DFT results

Formula  Symmetry  System  Theory  Remark  Result  measured
GaAlP2  Cm, #8  Cm configuration, 56% heteroatomic pairs  MACE-MPA-0+D3(BJ) (machine-learned potential)  -  formation energy per atom -0.49 eV per atom  -
AgCuSe (copper silver selenide)  Cmcm, #63  +3.6% [001]/[100] shear strain  PBEsol0  -  computed E_gap 1.27 eV  -
WMo3Se2Te6  P3m1, #156  -  LDA  -  computed lowest direct band-gap energy E_dir 0.726 eV  -
In2Ga2Sb3P  R3m  +1% biaxial strain in the (0001) plane  PBE  -  volume per atom 31.4 A^3/atom  -
YSc2InN4  I4/mmm, #139  -  PET-MAD-S 1.6 (machine-learned potential)  -  incompressibility 182 GPa  -
SiS2 (silicon disulfide)  P6222, #180  -  PET-OMAD-S+D3(BJ) (machine-learned potential)  without LO-TO splitting  top zone-centre optical mode 594 1/cm  SiS2 (bulk chain structure of edge-sharing tetrahedra, Ibam): highest zone-centre phonon = 630 cm⁻¹ (Raman)
full-Heusler MnFe2Si  -  -  PBE  -  D(E) averaged from about 0.2 eV below to about 0.2 eV above EF 0.984 states/eV per atom; mean carrier speed at the Fermi energy 1.344 10⁵ m/s; degree of spin polarisation around EF 97.55 %; maximum atom-resolved spin moment 2.398 Bohr magnetons  -
GaAlSb2  R3m, #160  [11-20] axis strained uniaxially by -3%  PBE  -  electron effective mass 0.05 m_e  -
W3MoS4Te4  Pm, #6  -  r2SCAN+D3(BJ)  -  a-axis length 6.105 Å; lattice parameter b 3.292 Å; c 13.40 Å; ρ 7.929 g/cm³; mean nearest-neighbour distance 2.523 Å; cell angle beta (conventional cell) 90.04 degrees  -
Ge3Si3N8  Pm, #6  biaxially strained by -0.8% in the (010) plane  PBEsol  -  computed lowest direct band-gap energy E_dir 3.494 eV  -
4H-silicon carbide  P63mc, #186  initial symmetry P63mc  LDA  doubtful: it includes the strain energy of another functional's geometry  relative energy vs. the P3m1 polymorph -0.03 meV per atom  -
KTlCr2F6  Fm-3m  +2% biaxial strain in the (001) plane  AM05  -  magnetization M 0.80 Bohr magnetons per atom  -